DFT results

compound & symmetry & case & method & remark & top zone-centre optical mode [cm^-1] & observed \\
\hline
Sn3N4 & I-43d & - & DFT (PBE) & without LO-TO splitting & 681 & - \\
Ga$_{4}$As$_{3}$F$_{3}$ & C2 & - & PET-MAD-S 1.6 (machine-learned potential) & without LO-TO splitting & 465 & - \\
ordered Hg$_{0.5}$Zn$_{0.5}$S$_{0.75}$Te$_{0.25}$ & P3m1 & - & PET-OMat-S (machine-learned potential) & without LO-TO splitting & 290 & - \\
Li$_{4}$AsH & I4$_{1}$/a & -2.25% [001] uniaxial strain, lateral dimensions fixed & r2SCAN+D3(BJ)-ATM & without LO-TO splitting & 985 & - \\
ordered Ge$_{0.4}$Si$_{0.6}$O$_{2}$ & C2 & - & rigid-ion Morse (force field) & without LO-TO splitting & 1039 & - \\
NbZn$_{2}$ & Fd$\bar{3}$m & - & PET-MAD-S 1.6 (machine-learned potential) & without LO-TO splitting & 321 & - \\
wurtzite indium mononitride & - & - & DFT (PBE) & without LO-TO splitting & 539 & InN (F-43m): highest zone-centre phonon 457 cm⁻¹ (film, Raman scattering) \\
hafnium(IV) selenide & - & atomically thin sheet, +2.4% in-plane uniaxial strain perpendicular to the shortest lattice vector, other dimensions fixed & DFT (PBEsol) & without LO-TO splitting & 221 & - \\
Sn3GeSi2 & P3m1 & - & GFN1-xTB (tight binding) & without LO-TO splitting & 393 & - \\
GaHO$_{2}$ & - & atomically thin sheet & PET-OMAD-S (machine-learned potential) & without LO-TO splitting & 1339 & - \\
ordered Cd$_{0.5}$Zn$_{0.5}$Se$_{0.5}$Te$_{0.5}$ & P3m1 & biaxially strained by +1% in the (0001) plane & DFT (PBEsol) & without LO-TO splitting & 183 & - \\
V3Ru & Fm-3m & - & SevenNet-0 (machine-learned potential) & without LO-TO splitting & 178 & - \\
vanadium disilicide & I4/mmm & - & SevenNet-0 (machine-learned potential) & without LO-TO splitting & 364 & - \\
ZrSe2 & P-3m1 & +1% uniaxial strain along [1-100] & PBE+D3(BJ) & without LO-TO splitting & 246 & - \\
FeAuGa2 & P4/mmm & - & DFT (PBEsol) & without LO-TO splitting & 238 & - \\
Sn$_{2}$HgSeTe$_{2}$ & P3m1 & - & PET-OMat-S (machine-learned potential) & without LO-TO splitting & 120 & - \\
P & Cmce & +1% biaxial strain in the (010) plane, other dimensions held & DFT (LDA) & without LO-TO splitting & 440 & unstrained P (orthorhombic A17 black phosphorus, Cmce): highest zone-centre phonon 467 cm⁻¹ (Raman) \\
ordered In$_{0.5}$Al$_{0.5}$N & P3m1 & - & DFT (PBE) & without LO-TO splitting & 691 & - \\
wurtzite gallium monoarsenide & P6$_{3}$mc & biaxially strained by +1.5% in the (0001) plane & PBE+D3(BJ) & without LO-TO splitting & 255 & GaAs (P63mc): highest zone-centre phonon 267 cm⁻¹ (nanostructure, Raman scattering at room temperature) \\
SnCSi6 & P-42m & - & DFT (PBE) & without LO-TO splitting & 551 & - \\
rutile (titanium(IV) oxide) & - & - & DFT (r2SCAN) & without LO-TO splitting & 815 & highest zone-centre phonon 826 cm⁻¹ (rutile, single crystal, B2g mode) \\
La$_{2}$TiCoS$_{6}$ & Fm$\bar{3}$m & - & SevenNet-l3i5 (machine-learned potential) & without LO-TO splitting & 434 & - \\
Sb2Se2Te & R-3m & -1.5% uniaxial strain along [1-100], other dimensions held & PBE+D3(BJ) & without LO-TO splitting & 196 & - \\
NbTa2 & P-3m1 & - & PET-OMat-S (machine-learned potential) & without LO-TO splitting & 162 & - \\